vdW-DF2 run on VSi₂ (Fddd), -1.5% biaxial strain in the (100) plane finished: V/N = 13.2 Å³ per atom [experiment: unstrained VSi2 (P6422): volume 12.82 Å³/atom (diffraction)]
PBEsol run on Y₂LuAlO (P4/mmm) finished: V/N = 19.9 Å³ per atom
HSE06 run on Pd₃Si (C2/m) finished: V/N = 14.4 Å³ per atom
PET-OMAD-S (machine-learned potential) run on SrAg2Ga (R-3m) finished: V/N = 23.5 Å³ per atom